PrTiO$_3$ in R-3c by PBE → V/N 12 Å³ per atom
ZrGeO$_4$ in Cmmm by PBEsol → mass density 5.676 g/cc, average nearest-neighbor distance ⟨d$_{NN}$⟩ 1.945 Å, length of lattice vector a 6.542 Å, unit-cell parameter b 6.675 Å, unit-cell edge length c 3.053 Å, average distance from the Zr site to its 6 nearest neighbors 2.071 Å
BaHf$_2$O$_6$Sr in Imm2 by HSE06 → theoretical band gap 5.5 eV
MgZnO$_2$ in P4/mmm, under biaxial strain of +0.75% in the (001) plane by r2SCAN → theoretical band gap 2.3 eV [experimental value: Mg0.5Zn0.5O (alloy): band gap 4.5 eV (film)]
TiVS$_3$Se in P3m1 by LDA (VWN) → D(E) averaged from about 0.2 eV below to about 0.2 eV above E$_F$ 0.605 states/eV per atom, spin polarization P close to the Fermi level -16.65 %, largest single-site spin moment (m$_{max}$) 0.289 μ_B
NiAs-type MoN by PBEsol → length of lattice vector a 2.831 Å, unit-cell edge length c 5.646 Å, mass density 9.319 g/cc, average nearest-neighbor distance ⟨d$_{NN}$⟩ 2.160 Å [experimental value: MoN (hexagonal): density 9.18 g/cm³ (theoretical density)]
GeO2 in P6222, on the lattice of TiO2 by PBEsol0 → theoretical band gap 3.7 eV [experimental value: unstrained GeO2 (rutile, P42/mnm): band gap 4.68 eV (10 K, optical absorption)]
antifluorite Na$_2$Te by GW (G0W0 from PBE) → theoretical band gap 3.4 eV
Sn$_9$Si$_3$O$_{16}$ in C222, under biaxial strain of +1.5% in the (001) plane by PBEsol → total energy per atom referenced to zero strain 3.501 meV/atom, direction-averaged in-plane stress σ$_{ip}$ (positive for tension) 2.515 GPa
Mg$_4$ZnO$_5$ in R-3m by SevenNet-0 (machine-learned potential) → E$_{form}$ -2.5 eV/atom
C54 TiSi2 in Fddd, -0.8% biaxial strain in the (010) plane by PBE → V/N 14 Å³ per atom [experimental value: unstrained TiSi2 (Fddd): volume 14.14 Å³/atom (diffraction)]
Fe$_6$AgGe$_4$ in R-3m by PBE → net spin moment 0.0 μB/atom
InAlB$_2$As$_4$ in R3m by PBE → V/N 20 Å³ per atom
GeSiCSn in R3m, +4.5% shear strain between [1-100] and [11-20] by PBEsol → average nearest-neighbor distance ⟨d$_{NN}$⟩ 2.085 Å, minimum distance from Si to its nearest neighbors 1.888 Å, longest Si bond length in the first coordination shell 1.888 Å
NbAsO$_5$ in Cc by PBE → theoretical E$_g$^dir 1.963 eV
Pb$_2$SnTiO$_6$ in P4/mmm, under an applied pressure of 12 GPa by PBEsol → V/N 12 Å³ per atom
Ta6CN5 in P2/m by PBEsol → V/N 11 Å³ per atom
Fe$_2$Pt$_3$Ni$_3$ in C2/m by PBE → minimum distance from Pt to its nearest neighbors 2.597 Å, longest Pt bond length in the first coordination shell 2.767 Å
CdZnSSe in P3m1, under biaxial strain of -1.5% in the (0001) plane by LDA → strain perpendicular to the (0001) plane 1.077 %
Bi$_2$Sb$_4$Se$_6$Te$_3$, two-dimensional structure by PBEsol → harmonic average of the effective mass of holes over crystal directions 0.752 m_e
Mn$_2$CoPd in P4/mmm by PBEsol (remark: doubtful) → spin polarization P close to the Fermi level 53.36 %
NbWO$_4$ in Cmmm by PET-MAD-S 1.6 (machine-learned potential) → V/N 11 Å³ per atom
AgV$_2$Sb$_3$ in P-4m2 by PBEsol → elastic stiffness coefficient c$_{13}$ 61.68 GPa, elastic stiffness coefficient c$_{33}$ 195.8 GPa, elastic stiffness coefficient c$_{44}$ 53.02 GPa, largest single-site spin moment (m$_{max}$) 0.950 μ_B
InN in F-43m, under biaxial strain of -1.5% in the (001) plane by PBE → V/N 16 Å³ per atom [experimental value: unstrained InN (P63mc): volume 15.39 Å³/atom (diffraction)]